DFT results

As measured, NiTiSb (F-43m) has a = 5.878 Å (diffraction).
Q: What does OFR2 give for half-Heusler NiTiSb?
A: The lattice constant a is 5.886 Å.

When TiS2 (P-3m1) is measured, the band gap is 0.3 eV (give or take 0.1, an indirect gap, at an unstated temperature, by angle-resolved photoemission, on a nearly stoichiometric sample).
Q: What does HSE06+D3 give for 1T-titanium disulfide?
A: The calculated band gap is 0.39 eV.

In experiments on CsI (Pm-3m), the formation enthalpy is -337 kJ/mol (298 K).
Task: estimate the r2SCAN, corrected for spin-orbit coupling result for B2 cesium iodide.
Answer: formation energy -1.77 eV per atom

In experiments on Ge (Fd-3m), the volume is 22.63 Å³/atom (diffraction).
Task: estimate the rev-vdW-DF2 result for diamond-cubic Ge (Fd-3m).
Answer: volume 23.5 Å³ per atom

Experimentally, EuS (Fm-3m) has a zone-centre TO phonon of 178.4 cm⁻¹ (cubic, IR measurement).
Task: estimate the rev-vdW-DF2 result for rock-salt EuS (Fm-3m).
Answer: TO phonon at Γ 213 cm⁻¹

In the lab, Y2SiO5 (C2/c) shows a formation enthalpy of -2868 kJ/mol (high-temperature drop solution calorimetry).
Task: estimate the BLYP result for X2-yttrium orthosilicate (C2/c).
Answer: formation energy -3.51 eV per atom

Q: What does rev-vdW-DF2 give for AgHf (P4/nmm)?
A: The volume is 19.2 Å³ per atom.

Experimentally, CeAl2 (Fd-3m) has a volume of 21.74 Å³/atom (diffraction).
Task: estimate the B3LYP result for cubic Laves phase cerium dialuminide.
Answer: volume 22.7 Å³ per atom